Computed values

tetragonal Bi2O2Se in I4/mmm, No. 139; vdW-DF2; lattice parameter a: 4.029 angstrom; lattice parameter c: 12.853 angstrom [observed: a = 3.88, c = 12.16 Å (tetragonal layered)]
Ba2CuTeO6 in C2/m; HSEsol; calculated minimum vertical gap between the valence and conduction bands: 3.51 eV